DFT results

Task: estimate the DFT-LDA result for the lanthanum arsenide LaAs (space group F-43m, #216) (pressure: 1 GPa).
Answer: calculated band gap 1.26 eV

Q: What does GGA-PBEsol give for the strontium zirconium tin oxide Sr$_2$ZrSnO$_6$ (space group P4/mmm, #123) (remark: doubtful: it includes the strain energy of another functional's geometry)?
A: The formation energy is -2.77 eV/atom.

Task: estimate the PBE+U result for the cesium iron tantalum oxide Cs$_2$Fe$_2$Ta$_4$O$_{13}$ (space group C2/m, #12).
Answer: magnetic moment 0.38 μB/atom

Task: estimate the r²SCAN result for D03 GaFe$_3$ (remark: without LO-TO splitting).
Answer: highest zone-center phonon 288 cm-1

Task: estimate the GW (G₀W₀@PBE) result for SnGeSi$_6$ (space group R3m, #160) (pressure: 3 GPa).
Answer: calculated band gap 0.53 eV

Q: What does GGA-PBEsol give for Fe$_2$RuNi intermetallic (space group R-3m, #166) (fixed Fe$_2$CoNi cell) (remark: doubtful)?
A: The magnetic moment is 0.93 μB/atom.

Task: estimate the GGA-PBEsol result for Mg2CdZn3O6 (space group P3m1) (+1.2% biaxial strain in the (11-20) plane).
Answer: strain normal to the (11-20) plane -0.947 %

Q: What does PET-MAD-S 1.6 (machine-learned potential) give for Cs$_2$GeCl$_6$ (space group Fm-3m, #225) (ε$_{biax}$ = -0.75% in the (001) plane)?
A: The energy relative to the unstrained cell is 0.300 meV/atom and the mean in-plane stress, positive in tension is -0.179 GPa.

Task: estimate the DFT-LDA result for GeTiO4 (space group Cmmm).
Answer: volume 9.8 Å³/atom

Q: What does GGA-PBEsol give for Pb2ZrTiO6 (space group Pmm2) (+3% biaxial strain in the (001) plane) (remark: doubtful: the cells may differ in a second way, such as a distortion that only some of them made, so their differences needn't come from the stated change)?
A: The electron effective mass is 0.93 m_e.

Q: What does PET-MAD-S 1.6 (machine-learned potential) give for AlGa$_2$As$_2$Sb (space group I-4m2, #119) (ε$_{biax}$ = +0.5% in the (001) plane) (remark: without LO-TO splitting)?
A: The highest zone-center phonon is 358 cm-1.

Task: estimate the rev-vdW-DF2 result for MoTaS$_3$Se (space group P3m1, #156).
Answer: density of states within about 0.2 eV of the Fermi level 0.441 states/eV per atom

Q: What does PET-OMat-S (machine-learned potential) give for Sn$_3$Ge$_2$C (space group Imm2, #44)?
A: The shear modulus (Hill average) is 32.70 GPa and the Young's modulus (Hill average) is 82.34 GPa.

Q: What does GGA-PBEsol give for the tungsten molybdenum oxide WMoO$_6$ (space group P4cc, #103) (ε$_{biax}$ = -0.5% in the (100) plane) (remark: doubtful)?
A: The shortest distance from W to its first shell of neighbours is 1.752 Å.

Q: What does GGA-PBE give for Ti (space group P6/mmm, #191) (pressure: 3 GPa)?
A: The volume is 16.6 Å³/atom.
Measurements on Ti (P63/mmc) at ambient pressure find a volume of 17.66 Å³/atom (diffraction).

Q: What does PET-OMat-S (machine-learned potential) give for W$_4$Ta intermetallic (space group R-3m, #166)?
A: The volume is 16.5 Å³/atom.